Calculated properties

ZnCl2 (I-42d) (gap: G0W0, wavelength: 1310, height: 262) was studied in MPB, on r2SCAN with the gap of G0W0@r2SCAN, where its min. pitch of two adjacent waveguides operating at 1310 nm equals 3666 nm. Within DFT-HSE06, Mg4Mo2O9 (P-3c1) is found to have a theoretical band gap of 1.47 eV. Within DFT-r2SCAN, the (011) surface of La2NiOsO6 (P21/c) is found to have a surface energy γ of 1.28 J/m². tetragonal Ga₄GeSb₂Te (I4̄2m) was studied in r2SCAN+rVV10, harmonic, where its lowest zone-center optical phonon frequency from r2SCAN (imaginary modes shown as negative) equals 57 cm⁻¹, its ω_max(Γ) (r2SCAN, no LO-TO splitting) equals 275 cm⁻¹, its lowest cell-doubling phonon frequency (r2SCAN, negative if imaginary) equals 43 cm⁻¹, its wavenumber of the largest imaginary mode at the r²SCAN level (written as negative, 0 if absent) equals 0 cm⁻¹, its r²SCAN maximum phonon frequency ω_max equals 278 cm⁻¹ and its phonon DOS centroid (r2SCAN) equals 150 cm⁻¹. Within Boltzmann equation in the hybrid HSE06, tetragonal ZrTe₄ (P4/mcc) is found to have a HSE06 average phonon linewidth-to-frequency ratio at 300 K of 1.3 %. pyrite-type CdS₂ was studied in strained cells' levels (r2SCAN, without spin-orbit coupling), where its valence-band deformation potential equals 2.4 eV. Within Boltzmann equation in r2SCAN, trigonal ThAlSbO₆ (P312) is found to have a relative coherence contribution to the lattice thermal conductivity at 300 K (BTE, r2SCAN) of 1.61 %, a ratio of maximum to minimum directional lattice thermal conductivity at 300 K from the Boltzmann transport equation with the r2SCAN functional of 1.01, a minimum over directions of the lattice thermal conductivity κl at 300 K from r2SCAN Boltzmann transport of 11.32 W/(m K), a mean relative phonon linewidth at 300 K (BTE, r2SCAN) of 1.05 % and a κl,avg (300 K, phonon BTE, r2SCAN) of 11.37 W/(m K). orthorhombic Y₅As₄Te (Immm) was studied in r2SCAN+rVV10, where its transport spin polarisation Pt (negative for minority spin) equals 0.00 %, its root mean square Fermi velocity equals 7.41 10⁵ m/s, its smallest principal value of the plasma frequency tensor equals 2.71 eV, its resistivity–MFP product equals 36.1 10⁻¹⁶ Ω m², its resistivity–mean free path product along the most favorable axis equals 29.5 10⁻¹⁶ Ω m² and its resistivity scaling figure of merit ρ0 × λ (worst axis) equals 49.2 10⁻¹⁶ Ω m². Within r2SCAN+D4, zircon-type VLuO₄ (I4₁/amd) is found to have a mean atomic volume of 12.7 Å^3/atom. In the lab, VLuO4 (I41/amd) shows a volume of 12.80 Å³/atom (298 K, diffraction). Within r2SCAN's bands fitted to HSE06's (with spin-orbit coupling), orthorhombic TaCuRb₂Te₄ (Fddd) is found to have a HSE06+SOC band gap of the bands used of 1.50 eV. Ca2ZnN (Cmcm) was studied in G0W0@r2SCAN, where its inelastic lifetime τ of 2 eV electrons in the G0W0 approximation equals 5.2 fs, its mean free path for inelastic scattering of 2 eV electrons at the G0W0 level equals 2.0 nm, its mean free path for inelastic scattering of 5 eV electrons at the G0W0 level equals 0.6 nm, its hot-hole lifetime at 2 eV (G0W0) equals 3.2 fs and its G0W0 hole inelastic mean free path at 2 eV equals 0.65 nm. Within r2SCAN+rVV10, orthorhombic CuAsTe (Pnma) (wavelength: 2500, thickness: 10) is found to have a color coordinate b* of 0.0, a CIELAB chroma of 1, an integrated solar absorptance A_sol of an optically flat surface of 59 %, a visible light transmission (VLT) at 10 nm film thickness of 34 %, a width of the hyperbolic energy window of 0.00 eV and a polarization-dependent reflectance difference (2500 nm) of 25 points.